Computed values

CdSnS2 in P4mm, No. 99 by SevenNet-0 (machine-learned potential) (remark: doubtful: it includes the strain energy of another functional's geometry) -> ΔEf -0.33 eV per atom
TlO4Cl in F-43m, +0.75% biaxial strain in the (110) plane by LDA (remark: doubtful) -> electron effective mass m* 0.73 m0
GaAl3P3As in R3m, No. 160 by LDA -> calculated lowest direct band-gap energy E_dir 1.575 eV
LuGaO3 in P63/mmc, No. 194, -3.6% axial strain along [1-100] at fixed cross-section by PBEsol -> lowest optical-branch frequency at the BZ center (negative for an imaginary mode) 72.30 1/cm
half-Heusler lithium zinc arsenide by r²SCAN+D3(BJ) -> elastic stiffness c44 54.40 GPa, VRH Poisson's ratio 0.193, aggregate compressional wave velocity VP 5.147 km/s, transverse sound velocity vt of the polycrystalline aggregate 3.173 km/s, Debye characteristic temperature from elastic data 407.1 K
Al2TaNbO8 in Pnc2, No. 30, (100) biaxial strain, ε∥ = +1.5%, ε⊥ = 0 by HSE06@PBE -> calculated bandgap 4.86 eV
ZnCdPb4O6 in Cm, No. 8 by PBE -> density 6.910 g/cc, mean nearest-neighbor separation 2.185 Å, cell length a 12.16 Å, cell parameter along the b axis 5.808 Å, c-axis lattice parameter 7.686 Å, lattice angle β of the conventional cell 102.5 deg
MgSn3O4 in P4mm, No. 99 by SCAN -> hole eff. mass (directional harmonic avg.) 0.918 m0
BaSrAl7Ge in P4mm by PET-OMat-S (machine-learned potential) -> volume per atom 22.9 Å³/atom
Ta2Ru2IrCo3 in C2/m, +0.75% biaxial strain in the (001) plane by PET-MAD-S 1.6 (machine-learned potential) -> strain-induced change in total energy 2.549 meV/atom, average in-plane stress (σxx + σyy)/2 (tensile > 0) 3.999 GPa
WO3 in Cmcm by PET-OMAD-S (machine-learned potential) -> volume per atom 14.0 Å³/atom [measured: WO3 (P21/c): volume = 13.22 Å³/atom (diffraction)]
lithium zinc antimonide in P4/nmm, No. 129 by r2SCAN -> volume per atom 20.9 Å³/atom
HgCdSeTe in Pmm2, No. 25 by PBE (remark: without LO-TO splitting) -> top zone-centre optical mode 157 1/cm
Cu2CdSnO4 in C2/m, -2% biaxial strain in the (001) plane by HSE03 -> calculated lowest direct band-gap energy E_dir 1.780 eV
MoAl3 in I4/mmm, +1.6% uniaxial strain along [110] by PBE -> N(E) within ~0.2 eV of EF 0.817 states/eV per atom, average Fermi velocity 2.813 10⁵ m/s, strain-induced change in total energy 3.239 meV/atom, axial stress under uniaxial loading (tensile positive) 4.050 GPa
B1 indium antimonide, +0.5% uniaxial strain parallel to [111] by PET-MAD-S 1.6 (machine-learned potential) -> volume per atom 28.1 Å³/atom [measured: unstrained InSb (F-43m): volume = 33.85 Å³/atom (diffraction)]
Cu5Co3 in P-6m2, No. 187, P = 8 GPa by SevenNet-0 (machine-learned potential) -> volume per atom 12.0 Å³/atom
MnAsTe3 in C2/m, No. 12, in the MnPTe3 lattice by LDA -> magnetic moment 0.00 μB/atom
Ba2Cu2PSb in P-6m2 by PET-OMAD-S (machine-learned potential) -> compression modulus 53 GPa
InGa3O6 in R3 by SevenNet-l3i5 (machine-learned potential) -> volume per atom 10.8 Å³/atom
ZrPI, two-dimensional structure, biaxially strained in plane by +1% by PBE -> electron effective mass m* 0.61 m0
molybdenum in Fm-3m, No. 225 by SCAN -> N(E) within ~0.2 eV of EF 1.184 states/eV per atom, average Fermi velocity 5.634 10⁵ m/s
Sr3Hf2TiO9 in P4/mmm, No. 123 by PBEsol (remark: doubtful) -> hole eff. mass (directional harmonic avg.) 1.249 m0
PbAu2Se4 in I41/a by MACE-MPA-0 (machine-learned potential) -> ΔEf -0.17 eV per atom
HfSiC2 in P3m1, No. 156, -1.5% (11-20) biaxial strain by PBE (remark: doubtful) -> static εr 18.7
ordered Si0.5Sn0.5 in Pmma, No. 51 by LDA (remark: without LO-TO splitting) -> top zone-centre optical mode 418 1/cm
niobium diselenide, two-dimensional structure by PET-OMat-S (machine-learned potential) -> mean 2D Young's modulus 51.91 N/m
CuPt-ordered In0.5Ga0.5P by TPSS -> volume per atom 23.4 Å³/atom
Sr2ZrTiO6 in I4/m, +0.75% biaxial strain in the (100) plane by PET-MAD-S 1.6 (machine-learned potential) -> strain-induced change in total energy 1.511 meV/atom, average in-plane stress (σxx + σyy)/2 (tensile > 0) 2.441 GPa
Nb3CN2 in P-6m2, No. 187, -4.5% (0001) biaxial strain by revPBE -> N(E) within ~0.2 eV of EF 0.361 states/eV per atom
ordered SnS1.5Se0.5, two-dimensional structure by PBEsol -> calculated lowest direct band-gap energy E_dir 1.113 eV
AgSn2 in P6/mmm, No. 191 by PBEsol -> N(E) within ~0.2 eV of EF 0.421 states/eV per atom, average Fermi velocity 9.588 10⁵ m/s